{"compound": "Pd10YNa", "space_group": "P6/mmm, hexagonal", "method": "GGA-PBEsol", "cell volume per atom [A^3/atom]": 17}
{"compound": "zirconia (ZrO2)", "space_group": "P42/nmc, tetragonal", "system": "under biaxial strain of -1.5% in the (001) plane", "method": "GGA-PBE", "remark": "without LO-TO splitting", "highest optical phonon frequency at Γ [cm^-1]": 653, "measured": "unstrained ZrO2 (tetragonal, P42/nmc): highest zone-centre phonon = 648 cm⁻¹ (powder, Raman spectroscopy)"}
{"compound": "GaInSeTe", "space_group": "P3m1, trigonal", "method": "HSE06@PBE", "computed bandgap energy [eV]": 0.8}
{"compound": "TaVO5", "space_group": "Pm", "system": "at 1.5 GPa", "method": "r²SCAN", "a [angstrom]": 3.769, "b [angstrom]": 3.614, "c [angstrom]": 6.379, "ρ [g/cm3]": 6.081, "average nearest-neighbour interatomic distance [angstrom]": 1.809, "relative volume change [%]": -1.719}
{"compound": "cubic molybdenum monocarbide", "method": "GGA-PBE", "cell volume per atom [A^3/atom]": 10}
{"compound": "cadmium chloride (CdCl2)", "space_group": "R-3m, rhombohedral", "method": "PET-MAD-S 1.6+D3(BJ) (machine-learned potential)", "cell volume per atom [A^3/atom]": 25, "measured": "volume = 24.94 Å³/atom (diffraction)"}
{"compound": "Sn4S5Se3", "space_group": "Pm, monoclinic", "system": "using the W4S5Se3 cell parameters", "method": "PBE+D3(BJ)", "average nearest-neighbour interatomic distance [angstrom]": 2.450, "average Sn-site bond length (6 nearest neighbors) [angstrom]": 2.738}
{"compound": "RuBiO3", "space_group": "R3m, rhombohedral", "method": "revPBE", "density of states within about 0.2 eV of the Fermi energy [states/eV per atom]": 0.528, "maximum site-projected spin moment [μB]": 0.483}
{"compound": "Ti3VO8", "space_group": "P-4m2", "system": "+1.6% uniaxial strain along [001], other dimensions held", "method": "GGA-PBE", "remark": "doubtful", "density of states within about 0.4 eV of the Fermi energy [states/eV per atom]": 0.244, "spin polarization around the Fermi energy [%]": 89.74}
{"compound": "Ni2BO3F", "space_group": "Pnma, orthorhombic", "method": "PBE+U", "cell volume per atom [A^3/atom]": 10}
{"compound": "Ru3WO8", "space_group": "Cmmm, orthorhombic", "method": "GGA-PBEsol", "cell volume per atom [A^3/atom]": 11}
{"compound": "bismuth selenide (Bi2Se3)", "space_group": "Pnma, orthorhombic", "system": "under biaxial strain of -1.5% in the (010) plane", "method": "LDA", "harmonic mean of the directional hole effective masses [m_e]": 0.324, "strain-induced change in total energy [meV atom⁻¹]": 2.381, "average in-plane stress (σxx + σyy)/2 (tensile > 0) [GPa]": -0.960, "measured": "Bi2Se3 (R-3m): hole mass = 0.25 m_e (1e+19 carriers per cm³, density-of-states, p-type, approximate)"}